{"formula": "tetragonal KPbCl5", "sg": "I4mm", "xc": "HSE06", "theoretical bandgap energy [eV]": 2.4}
{"formula": "Li3Co2RuO6", "sg": "C2", "xc": "r2SCAN+U", "theoretical bandgap energy [eV]": 0.7}
{"formula": "tetragonal Sc2Co2Pb", "sg": "P4/mbm", "xc": "r2SCAN", "theoretical bandgap energy [eV]": 0.0}
{"formula": "CuCo2O4", "sg": "I41/amd", "xc": "r2SCANh", "theoretical bandgap energy [eV]": 1.7, "experiment": "CuCo2O4 (spinel, Fd-3m): optical gap = 1.38 eV (powder, direct transition, 32 nm crystallites, diffuse reflectance)"}
{"formula": "orthorhombic SrTa2O6 (strontium metatantalate)", "sg": "Pnma", "xc": "HSE06", "theoretical bandgap energy [eV]": 4.8, "experiment": "band gap = 4.4 eV (powder, diffuse-reflection absorption spectroscopy)"}
{"formula": "MnP", "sg": "P213", "case": "no spin", "xc": "r2SCAN", "theoretical bandgap energy [eV]": 0.6, "experiment": "MnP (Pnma): band gap = 0 eV (a metal, no gap)"}
{"formula": "triclinic Cs5(O2)2(OH)3·H2O", "sg": "P1", "xc": "HSE06", "theoretical bandgap energy [eV]": 2.1}
{"formula": "tetragonal Hf2ZrO6", "sg": "P42/nmc", "xc": "HSE06", "theoretical bandgap energy [eV]": 6.0}
{"formula": "orthorhombic BaLa4ON4", "sg": "Imm2", "xc": "r2SCAN", "theoretical bandgap energy [eV]": 1.1}
{"formula": "RbBe2(BO3)F2", "sg": "R32", "xc": "HSE06", "theoretical bandgap energy [eV]": 7.9, "experiment": "optical gap = 8.18 eV (UV absorption edge)"}
{"formula": "trigonal K3AlAs2O6", "sg": "P-3m1", "xc": "HSE06", "theoretical bandgap energy [eV]": 4.5}
{"formula": "L12 MnPd3", "sg": "Pm-3m", "xc": "PBE", "theoretical bandgap energy [eV]": 0.0}
{"formula": "orthorhombic Lu2HgF8", "sg": "Cmcm", "xc": "HSE06", "theoretical bandgap energy [eV]": 5.4}
{"formula": "LiAlS2", "sg": "I-42d", "xc": "HSE06", "theoretical bandgap energy [eV]": 4.6}
{"formula": "tetragonal Mg2CoH5 (magnesium cobalt hydride)", "sg": "I4mm", "xc": "HSE06", "theoretical bandgap energy [eV]": 1.0, "experiment": "Mg2CoH5 (P4/nmm): band gap = 2.0 eV (empty Mg p-states to valence band edge, X-ray absorption and emission)"}
{"formula": "CsAgHgO2", "sg": "C2/c", "case": "no spin", "xc": "r2SCAN+rVV10", "theoretical bandgap energy [eV]": 2.3}
{"formula": "CrMnSb", "sg": "P42/mmc", "xc": "r2SCAN", "theoretical bandgap energy [eV]": 0.1}
{"formula": "monoclinic NaS3 (sodium hexasulfide)", "sg": "C2/c", "xc": "PBE", "theoretical bandgap energy [eV]": 1.5}
{"formula": "monoclinic LiBaI3", "sg": "P21/m", "xc": "HSE06", "theoretical bandgap energy [eV]": 4.1}
{"formula": "cubic potassium hexafluoroantimonate", "xc": "HSE06", "theoretical bandgap energy [eV]": 7.8}
{"formula": "tetragonal Hg2CdI6", "sg": "I-42m", "xc": "r2SCAN", "theoretical bandgap energy [eV]": 2.3}
{"formula": "trigonal Bi2RhTe3Cl3", "sg": "P31m", "xc": "HSE06", "theoretical bandgap energy [eV]": 1.7}
{"formula": "tetragonal CePt3B", "sg": "P4mm", "xc": "r2SCAN", "theoretical bandgap energy [eV]": 0.0, "experiment": "band gap = 0 eV (a metal, no gap)"}
{"formula": "KF2", "sg": "I4/mcm", "xc": "PBE0", "theoretical bandgap energy [eV]": 5.2}
{"formula": "BiHgO2Br", "sg": "Pbcn", "xc": "HSE06", "theoretical bandgap energy [eV]": 2.7}
{"formula": "tetragonal LiBaBi", "sg": "P4/nmm", "xc": "HSE06", "theoretical bandgap energy [eV]": 0.6}
{"formula": "cubic ordered Cs0.5Rb0.5PdF3", "sg": "Fm-3m", "xc": "r2SCAN+rVV10", "theoretical bandgap energy [eV]": 1.9}
{"formula": "LuBr3", "sg": "R-3", "xc": "r2SCAN+D4", "theoretical bandgap energy [eV]": 4.6}
{"formula": "orthorhombic RbNaPtAs2", "sg": "Cmcm", "xc": "HSE06", "theoretical bandgap energy [eV]": 1.4}
{"formula": "orthorhombic CsZrF5", "sg": "Imma", "xc": "HSE06", "theoretical bandgap energy [eV]": 8.8}
{"formula": "CsLiMgTe2", "sg": "I-4m2", "xc": "HSEsol", "theoretical bandgap energy [eV]": 3.1}
{"formula": "Rb2MoBr6", "sg": "Fm-3m", "xc": "r2SCAN+U+rVV10", "theoretical bandgap energy [eV]": 0.7}